Computed values

Q: What does DFT-PBEsol give for HgZn6Se7 [R3m]?
A: The bulk elastic modulus is 62 GPa.

Q: What does DFT-HSE06 give for Cs₄KCuO₂Te [P4/mmm, no. 123]?
A: The heat of formation is -1.07 eV atom⁻¹.

Q: What does PET-MAD-S 1.6+D3(BJ) (machine-learned potential) give for CaSbSe₂F [P4/nmm, no. 129]?
A: The V/N is 22.4 Å3/atom.

Q: What does DFT-PBEsol give for MgSc₃Pt₂ [P4/mmm, no. 123]?
A: The bulk elastic modulus is 91 GPa.

Q: What does DFT-PBEsol give for LaMg2Si2 [P-3m1]?
A: The average DOS within approximately ±0.2 eV of the Fermi level is 0.580 states/eV per atom, the shear modulus (VRH average) is 27.68 GPa, the Hill-averaged Young's modulus is 71.84 GPa, the elastic stiffness coefficient c11 is 98.63 GPa, the elastic stiffness coefficient c12 is 40.90 GPa and the elastic stiffness coefficient c13 is 44.02 GPa.

Task: estimate the MACE-MPA-0 (machine-learned potential) result for HfRh₄Ag₂Si [P4/mmm, no. 123] (fixed HfRh₄Zn₂Si cell).
Answer: elastic stiffness coefficient c44 106.3 GPa, Hill-averaged Poisson ratio 0.390, longitudinal sound speed in the polycrystalline material 5.546 km/s, polycrystalline transverse sound velocity 2.352 km/s and Debye temperature ΘD from the average sound velocity 326.6 K

Task: estimate the DFT-r2SCAN result for Cr₈Al [I4/mmm, no. 139] (-1% [001] uniaxial strain).
Answer: V/N 11.5 Å3/atom

Task: estimate the rVV10 result for C₆F₈O₄ [P-1, no. 2] (under 3 GPa).
Answer: calculated minimum direct energy gap 3.005 eV

Task: estimate the SevenNet-0 (machine-learned potential) result for AgAu₃O₄ [P1, no. 1].
Answer: polycrystalline transverse sound velocity 1.114 km/s and Debye temperature ΘD from the average sound velocity 146.3 K

Q: What does DFT-r2SCAN give for TiSn3S8 [R-3m] (remark: doubtful)?
A: The directionally averaged hole effective mass (harmonic mean) is 0.983 m₀.

Q: What does MACE-MPA-0 (machine-learned potential) give for PbZrS₃ [Pm-3m, no. 221] (remark: without LO-TO splitting)?
A: The highest optical phonon frequency at Γ is 323 cm^-1.

Q: What does DFT-HSE06 give for W₂CrMn [Fm-3m, no. 225] (fixed Nb₂CrMn cell)?
A: The bulk elastic modulus is 199 GPa.

Q: What does AM05 give for Pd₅GaP [P4/mmm, no. 123]?
A: The average DOS within approximately ±0.2 eV of the Fermi level is 0.128 states/eV per atom.

Q: What does DFT-PBEsol give for tetrataenite (NiFe) (+1.5% [100] uniaxial strain) (remark: not the ground state)?
A: The magnetic moment per atom is 0.00 μB per atom.
As measured, unstrained Fe0.5Ni0.5 (alloy, Fm-3m) has a saturation moment per atom of 1.69 μB (experimental value quoted from Swartzendruber et al.).

Q: What does DFT-HSE06 give for K3RbMgP2 [R3m] (on the lattice of K3RbCdP2)?
A: The calculated minimum direct energy gap is 1.285 eV.

Task: estimate the PET-OMat-S (machine-learned potential) result for Co₄P₆N₁₂S [I-43m, no. 217] (remark: not the ground state).
Answer: shear modulus (VRH average) 69.73 GPa, Hill-averaged Young's modulus 177.6 GPa, elastic stiffness coefficient c11 199.5 GPa, elastic stiffness coefficient c12 96.38 GPa, elastic stiffness coefficient c44 85.35 GPa and Hill-averaged Poisson ratio 0.274

Q: What does r²SCANh give for K₂LiRhF₆ [Fm-3m, no. 225]?
A: The strong optical absorption onset E_onset at 10 μm⁻¹ is 7.003 eV, the reflectivity R(λ = 589 nm) is 4.866 %, the index of refraction n for 589 nm light is 1.566, the imaginary part of the refractive index at 589 nm is 0.000, the index of refraction n for 193 nm light is 1.871 and the imaginary part of the refractive index at 193 nm is 0.000.

Task: estimate the evGW@r²SCAN result for YAl₃B₄O₁₂ [R32, no. 155] (under 16 GPa).
Answer: calculated minimum direct energy gap 9.511 eV
Measurements on YAl3B4O12 (R32) at ambient pressure find an optical gap of 7.29 eV (vacuum-ultraviolet transmission cutoff).

Task: estimate the PET-OMat-S (machine-learned potential) result for V₂TaC₂ [C2/c, no. 15].
Answer: frequency of the lowest Γ-point optical mode (negative values denote imaginary frequencies) 139.2 cm^-1

Q: What does PET-OMat-S (machine-learned potential) give for FeNiAu2 [P4mm]?
A: The frequency of the lowest Γ-point optical mode (negative values denote imaginary frequencies) is 57.03 cm^-1.

Task: estimate the HISS result for niobium arsenide (NbAs) [I4₁md, no. 109] (+3.38% shear, axes [001] and [110]).
Answer: strain energy 4.971 meV atom⁻¹ and τ 3.065 GPa

Task: estimate the vdW-DF-cx result for Sn3Si5C6Ge2 [P3m1] (+1.6% biaxial strain in the (0001) plane, other dimensions held).
Answer: average DOS within approximately ±0.4 eV of the Fermi level 0.119 states/eV per atom

Q: What does DFT-r2SCAN give for LaZr [Pm-3m, no. 221]?
A: The V/N is 28.4 Å3/atom.

Task: estimate the r²SCAN+D3(BJ) result for C₆H₂Ga₂Cl₂O₄ [P-1, no. 2] (under uniaxial strain of +1.6% in the [100] direction, other dimensions fixed).
Answer: strain energy 0.407 meV atom⁻¹ and σ_uniaxial (tensile > 0) 0.631 GPa